DFT results

- Rb2InSb2 (C2/m): r²SCAN+rVV10 ⟨q$_{Bader}$⟩(Rb) 0.73 e, ⟨q$_{Bader}$⟩(In) 0.32 e, ⟨q$_{Bader}$⟩(Sb) -0.89 e
- Ba$_{2}$In$_{3}$Ga$_{5}$ (P$\bar{4}$m2): r2SCAN meta-GGA Drude plasma energy ħΩ_p 4.13 eV, Fermi-surface rms average of v$_{F}$ 7.37 ×10⁵ m/s, figure of merit ρ$_{0λ}$ 23.3 ×10⁻¹⁶ Ω m², minimum plasma frequency 2.60 eV, ω$_{p}$,max 4.72 eV, ρλ along the most favorable axis 18.4 ×10⁻¹⁶ Ω m²
- La$_{5}$AuZn$_{4}$ (P4/mmm): r2SCAN meta-GGA elastic stiffness constant C$_{11}$ 79.3 GPa, elastic stiffness constant C$_{12}$ 41.4 GPa, elastic stiffness constant C$_{13}$ 40.9 GPa, elastic stiffness constant C$_{33}$ 73.6 GPa, elastic stiffness constant C$_{44}$ 31.2 GPa, elastic stiffness constant C$_{66}$ 34.0 GPa
- Ba$_{4}$PdIn (C2/c): r2SCAN meta-GGA Drude plasma energy ħΩ_p 1.44 eV, Fermi-surface rms average of v$_{F}$ 2.36 ×10⁵ m/s, figure of merit ρ$_{0λ}$ 61.6 ×10⁻¹⁶ Ω m², minimum plasma frequency 1.25 eV, ω$_{p}$,max 1.69 eV, ρλ along the most favorable axis 44.9 ×10⁻¹⁶ Ω m²
- VIr$_{2}$Pd (Ama2): r2SCAN meta-GGA average QTAIM atomic volume of V 8.8 Å³, average QTAIM atomic volume of Ir 16.3 Å³, average QTAIM atomic volume of Pd 14.3 Å³
- Cu5Zn8 (I-43m): r2SCAN meta-GGA cell volume per atom 12.8 Å³ per atom; vs observed: volume 13.46 Å³/atom (diffraction)
- Rb$_{2}$GaAlS$_{4}$ (Fddd): r²SCAN with spin–orbit coupling energy separation of the spin-split valence bands 0.00 meV, spin-splitting parameter α of the valence band 0.00 eV Å, spin-orbit-induced spin splitting in the conduction band 0.00 meV, k-linear conduction-band spin-splitting coefficient 0.00 eV Å
- CuNi$_{2}$AsO$_{6}$ (R3): r²SCAN+U incompressibility 197 GPa
- potassium trichlorocuprate(I) (Pnma): r²SCAN with spin–orbit coupling energy separation of the spin-split valence bands 0.00 meV, spin-splitting parameter α of the valence band 0.00 eV Å, spin-orbit-induced spin splitting in the conduction band 0.00 meV, k-linear conduction-band spin-splitting coefficient 0.00 eV Å
- Sr$_{2}$ZnRhO$_{6}$ (I4/m): r2SCAN meta-GGA elastic stiffness constant C$_{16}$ 5.0 GPa
- La$_{2}$NiIn$_{8}$ (P4/mmm): r2SCAN meta-GGA shortest Ni–In distance 2.76 Å, In–In nearest-neighbor distance 2.89 Å, shortest La–In distance 3.32 Å
- Zr3Ni12Al (P4/mmm): r2SCAN meta-GGA density of states at the Fermi energy 0.31 per eV per atom